Compound  Symmetry  Functional  Remark  Result  experiment
rock-salt TaC  Fm3̄m  LDA  -  polycrystalline shear modulus G 241 GPa; aggregate Young's modulus 590 GPa; orientation-averaged Poisson's ratio 0.227; elastic constant C11 819 GPa; elastic constant C12 132 GPa; elastic constant C13 132 GPa  shear modulus 220 GPa (B1, 300 K), Young's modulus 560 GPa, Poisson's ratio 0.24 (face centered cubic), C11 550 GPa (B1, single crystal, neutron data), C12 150 GPa (B1, single crystal, neutron data)
Mo  -  LAK  -  polycrystalline shear modulus G 119 GPa; aggregate Young's modulus 307 GPa; orientation-averaged Poisson's ratio 0.294; elastic constant C11 459 GPa; elastic constant C12 144 GPa; elastic constant C13 144 GPa  shear modulus 125.6 GPa (bcc, polycrystal, 298 K), Young's modulus 324 GPa (bcc), Poisson's ratio 0.293 (bcc, 298 K), C11 463.7 GPa (bcc, 298 K), C12 176 GPa (bcc, single crystal, 298 K)
B2 TmZn  -  HSE  -  polycrystalline shear modulus G 42.2 GPa; aggregate Young's modulus 105 GPa; orientation-averaged Poisson's ratio 0.240; elastic constant C11 102 GPa; elastic constant C12 49.3 GPa; elastic constant C13 49.3 GPa  shear modulus 38.1 GPa (single crystal, 300 K, Hill average of measured single-crystal elastic constants), Young's modulus 97 GPa (single crystal, 300 K, Hill average of measured single-crystal elastic constants), Poisson's ratio 0.27 (single crystal, 300 K, Hill average of measured single-crystal elastic constants), C11 103.03 GPa (300 K), C12 55.23 GPa (300 K)
CaSnO₃ (calcium tin oxide)  Pnma  optB86b-vdW  -  polycrystalline shear modulus G 80.6 GPa; aggregate Young's modulus 206 GPa; orientation-averaged Poisson's ratio 0.275; elastic constant C11 281 GPa; elastic constant C12 94.2 GPa; elastic constant C13 112 GPa  shear modulus 89.3 GPa (powder, ultrasonic interferometry)
InP (indium phosphide)  -  HSE06+D3  -  polycrystalline shear modulus G 35.9 GPa; aggregate Young's modulus 93.1 GPa; orientation-averaged Poisson's ratio 0.296; elastic constant C11 107 GPa; elastic constant C12 60.8 GPa; elastic constant C13 60.8 GPa  shear modulus 34 GPa, Young's modulus 89 GPa, Poisson's ratio 0.292 (isotropic average of measured elastic constants), C11 102.2 GPa (zinc blende, 300 K), C12 56 GPa
YNi2B2C  I4/mmm  r²SCAN  -  polycrystalline shear modulus G 82.1 GPa; aggregate Young's modulus 216 GPa; orientation-averaged Poisson's ratio 0.315; elastic constant C11 300 GPa; elastic constant C12 148 GPa; elastic constant C13 143 GPa  C11 294 GPa (300 K, ultrasound), C12 145 GPa (300 K, time of flight), C13 125 GPa (300 K, ultrasound)
gadolinium orthoferrite (GdFeO₃)  -  B3LYP  -  polycrystalline shear modulus G 83.3 GPa; aggregate Young's modulus 216 GPa; orientation-averaged Poisson's ratio 0.299; elastic constant C11 284 GPa; elastic constant C12 137 GPa; elastic constant C13 129 GPa  -
Ru  -  BEEF-vdW  -  polycrystalline shear modulus G 188 GPa; aggregate Young's modulus 466 GPa; orientation-averaged Poisson's ratio 0.237; elastic constant C11 542 GPa; elastic constant C12 171 GPa; elastic constant C13 157 GPa  shear modulus 172.6 GPa, Young's modulus 414 GPa (annealed), Poisson's ratio 0.251 (hcp), C11 576.3 GPa, C12 188 GPa, C13 167.4 GPa (hexagonal, single crystal, 293 K, ultrasonic)
Li₂GeO₃  Cmc2₁  BLYP  -  polycrystalline shear modulus G 42.7 GPa; aggregate Young's modulus 105 GPa; orientation-averaged Poisson's ratio 0.228; elastic constant C11 122 GPa; elastic constant C12 34.7 GPa; elastic constant C13 36.2 GPa  -
skutterudite CoP₃  -  r2SCAN+D4  -  polycrystalline shear modulus G 133 GPa; aggregate Young's modulus 314 GPa; orientation-averaged Poisson's ratio 0.178; elastic constant C11 352 GPa; elastic constant C12 67.8 GPa; elastic constant C13 67.8 GPa  -
spherocobaltite (CoCO₃)  -  PBE+D3  D3 may have made this false  polycrystalline shear modulus G 54.4 GPa; aggregate Young's modulus 143 GPa; orientation-averaged Poisson's ratio 0.309; elastic constant C11 239 GPa; elastic constant C12 112 GPa; elastic constant C13 77.2 GPa  -
rock-salt YbAs  -  BLYP  -  polycrystalline shear modulus G 26.6 GPa; aggregate Young's modulus 68.1 GPa; orientation-averaged Poisson's ratio 0.279; elastic constant C11 118 GPa; elastic constant C12 18.2 GPa; elastic constant C13 18.2 GPa  C11 250.5 GPa (NaCl structure, single crystal, Brillouin scattering), C12 147.8 GPa (NaCl structure, single crystal, Brillouin scattering)
cubic SrTiO₃  Pm3̄m  HSE  -  polycrystalline shear modulus G 125 GPa; aggregate Young's modulus 308 GPa; orientation-averaged Poisson's ratio 0.235; elastic constant C11 356 GPa; elastic constant C12 112 GPa; elastic constant C13 112 GPa  shear modulus 115 GPa, Young's modulus 267 GPa, Poisson's ratio 0.226 (perovskite, cubic, 298 K, Hill average of single-crystal constants, ultrasonic pulse), C11 316 GPa (cubic perovskite), C12 102 GPa (cubic, single crystal, 298 K)
C14 TiCr2  P63/mmc  revPBE  -  polycrystalline shear modulus G 71.3 GPa; aggregate Young's modulus 190 GPa; orientation-averaged Poisson's ratio 0.333; elastic constant C11 303 GPa; elastic constant C12 131 GPa; elastic constant C13 138 GPa  -
AlB2-type HfB2  P6/mmm  rev-vdW-DF2  -  polycrystalline shear modulus G 243 GPa; aggregate Young's modulus 555 GPa; orientation-averaged Poisson's ratio 0.141; elastic constant C11 601 GPa; elastic constant C12 70.5 GPa; elastic constant C13 133 GPa  shear modulus 228 GPa, Young's modulus 500 GPa (polycrystal), Poisson's ratio 0.12 (polycrystal)
rock-salt BaO  Fm3̄m  vdW-DF-cx  -  polycrystalline shear modulus G 38.1 GPa; aggregate Young's modulus 98.3 GPa; orientation-averaged Poisson's ratio 0.290; elastic constant C11 140 GPa; elastic constant C12 47.0 GPa; elastic constant C13 47.0 GPa  shear modulus 36.7 GPa, Poisson's ratio 0.297 (rock salt, 298 K, adiabatic, Hill average of single-crystal constants, ultrasonic pulse), C11 125.7 GPa (single crystal, 293 K, ultrasonic), C12 50.03 GPa (rock salt, 298 K)
L12 NbRh₃  -  r²SCAN  -  polycrystalline shear modulus G 158 GPa; aggregate Young's modulus 398 GPa; elastic constant C11 431 GPa; elastic constant C12 194 GPa; elastic constant C13 194 GPa; elastic constant C33 431 GPa  -
TbVO₄ (terbium vanadium oxide)  I4₁/amd  HSE06+D3  -  polycrystalline shear modulus G 54.4 GPa; aggregate Young's modulus 145 GPa; orientation-averaged Poisson's ratio 0.337; elastic constant C11 274 GPa; elastic constant C12 50.5 GPa; elastic constant C13 91.6 GPa  C11 240 GPa, C12 55 GPa
CaTi2O4-type MgCr₂O₄  -  RPBE  -  polycrystalline shear modulus G 84.5 GPa; aggregate Young's modulus 217 GPa; orientation-averaged Poisson's ratio 0.284; elastic constant C11 315 GPa; elastic constant C12 103 GPa; elastic constant C13 65.0 GPa  -
spinel-type K₂Hg(CN)₄  -  rVV10  -  polycrystalline shear modulus G 1.74 GPa; aggregate Young's modulus 5.05 GPa; orientation-averaged Poisson's ratio 0.455; elastic constant C11 23.0 GPa; elastic constant C12 16.8 GPa; elastic constant C13 16.8 GPa  -
Pb₄FeSb₆S₁₄  P2₁/c  r2SCANh  -  polycrystalline shear modulus G 14.0 GPa; aggregate Young's modulus 36.0 GPa; orientation-averaged Poisson's ratio 0.290; elastic constant C11 43.0 GPa; elastic constant C12 17.9 GPa; elastic constant C13 27.7 GPa  -
rock-salt CsF  Fm3̄m  GGA-PBEsol  -  polycrystalline shear modulus G 10.7 GPa; aggregate Young's modulus 28.1 GPa; orientation-averaged Poisson's ratio 0.317; elastic constant C11 48.5 GPa; elastic constant C12 14.1 GPa; elastic constant C13 14.1 GPa  shear modulus 9.61 GPa (NaCl structure, polycrystal, 298 K, Voigt-Reuss-Hill average of single-crystal constants, from single-crystal elastic constants), Young's modulus 25.41 GPa (NaCl structure, polycrystal, 298 K, Voigt-Reuss-Hill average of single-crystal constants, from single-crystal elastic constants), Poisson's ratio 0.318 (Voigt-Reuss-Hill average of Haussühl's measured elastic constants), C11 44.06 GPa (NaCl structure, single crystal, 298 K, adiabatic, ultrasonic), C12 13.8 GPa (NaCl structure, single crystal, 298 K, adiabatic, ultrasonic)
Cr₂GaC (chromium gallium carbide)  P6₃/mmc  r²SCAN  -  polycrystalline shear modulus G 94.5 GPa; aggregate Young's modulus 232 GPa; orientation-averaged Poisson's ratio 0.229; elastic constant C11 262 GPa; elastic constant C12 92.0 GPa; elastic constant C13 73.6 GPa  -
eulytine (Bi₄Si₃O₁₂)  -  BEEF-vdW  -  polycrystalline shear modulus G 48.9 GPa; aggregate Young's modulus 112 GPa; orientation-averaged Poisson's ratio 0.148; elastic constant C11 122 GPa; elastic constant C12 19.0 GPa; elastic constant C13 19.0 GPa  -